Calculated properties

Experimentally, Si0.5Ge0.5 (diamond-type random alloy, Fd-3m) has a highest zone-centre phonon of 490 cm⁻¹ (film, 300 K, Raman scattering). At the r²SCAN level, SiGe (Ama2) (+1.6% uniaxial strain along [100]) (remark: without LO-TO splitting) shows a maximum zone-center phonon frequency (no LO-TO splitting) of 472 1/cm.